In the lab, Na2ZnSn2S6 (Fdd2) shows a band gap of 2.71 eV (orthorhombic).
Q: What does G0W0@PBE give for orthorhombic sodium zinc tin sulfide (Na2ZnSn2S6) (Fdd2) (on the r2SCAN+rVV10 structure)?
A: The computed band gap E_g is 3.2 eV.

Q: What does r2SCAN+D3 give for monoclinic KLuW2O8 (potassium lutetium tungstate) (C2/c)?
A: The ΔH_f is -2.8 eV atom⁻¹.

Experiment gives Zn2Mo3O8 (P63mc) a smallest direct gap of 1.9 eV (single crystal, photoelectrochemical photocurrent spectrum).
Task: estimate the DD-r2SCANH with spin-orbit coupling result for hexagonal zinc molybdenum oxide (Zn2Mo3O8) (P63mc) (on the r2SCAN+U structure).
Answer: computed direct gap E_g^dir 3.15 eV

Q: What does BEEF-vdW give for tetragonal iron germanide (Fe2Ge3) (P-4c2)?
A: The net spin moment is 0.0 μ_B/atom.

As measured, Sm2Mn3Sb4S12 (C2/m) has a volume of 22.05 Å³/atom (293 K, diffraction).
Q: What does DFT-LDA give for monoclinic Sm2Mn3Sb4S12 (C2/m)?
A: The volume per atom is 20 Å³/atom.

Experiment gives Ag2WO4 (Pnn2) an optical gap of 3.22 eV (at an unstated temperature, on a commercial sample).
Task: estimate the vdW-DF-cx result for orthorhombic Ag2WO4 (silver tungstate) (Pnn2).
Answer: computed direct gap E_g^dir 1.71 eV

Task: estimate the HLE17 result for orthorhombic europium bismuth tungsten oxide (EuBiW2O9) (Pnma) (on the r2SCAN structure).
Answer: computed band gap E_g 0.0 eV

When Cr23C6 (Fm-3m) is measured, a = 10.638 Å (cubic).
Q: What does revPBE+D3 give for cubic chromium carbide (Cr23C6) (Fm-3m)?
A: The lattice parameter a is 10.422 Å.

As measured, Bi2S3 (Pnma) has a = 11.316, b = 3.971, c = 11.178 Å (diffraction, on the paper's own axes).
Q: What does r2SCAN+D3 give for bismuthinite (bismuth sulfide) (Pnma)?
A: The lattice parameter a is 11.359 Å, the lattice constant b is 3.984 Å and the unit-cell parameter c is 11.071 Å.

As measured, Ba2GaSe4 (P21/c) has a band gap of 1.63 eV (UV/vis/NIR diffuse reflectance).
Task: estimate the G0W0@r2SCAN result for monoclinic barium gallium selenide (Ba2GaSe4) (P21/c) (on the r2SCAN+rVV10 structure).
Answer: computed direct gap E_g^dir 2.53 eV

In the lab, SrSO4 (Pnma) shows a volume of 12.79 Å³/atom (diffraction).
Task: estimate the PET-MAD (a learned potential that was trained on r2SCAN), at its own relaxed structure and not DFT's result for celestine (strontium sulfate) (Pnma).
Answer: volume per atom 13 Å³/atom

Q: What does revPBE give for L12 scandium trialuminide (Pm-3m)?
A: The volume per atom is 18 Å³/atom.

Experiment gives CaSe (Fm-3m) a = 5.91 Å (host lattice for dilute Eu2+ doping).
Q: What does BEEF-vdW give for rock-salt CaSe (Fm-3m)?
A: The lattice parameter a is 6.002 Å.

Task: estimate the r2SCAN+D4 result for mullite-type BiMn2O5 (remark: in its own antiferromagnetic order).
Answer: net spin moment 0.0 μ_B/atom

In the lab, CuAlSe2 (I-42d) shows a = 5.617, c = 10.92 Å (chalcopyrite, 298 K).
Q: What does optB86b-vdW give for chalcopyrite copper aluminum diselenide?
A: The lattice parameter a is 5.616 Å and the unit-cell parameter c is 11.090 Å.

Experiment gives K2Hg(CN)4 (Fd-3m) a volume of 23.61 Å³/atom (diffraction).
Q: What does DFT (PBEsol) give for K2Hg(CN)4 (Fd-3m)?
A: The volume per atom is 24 Å³/atom.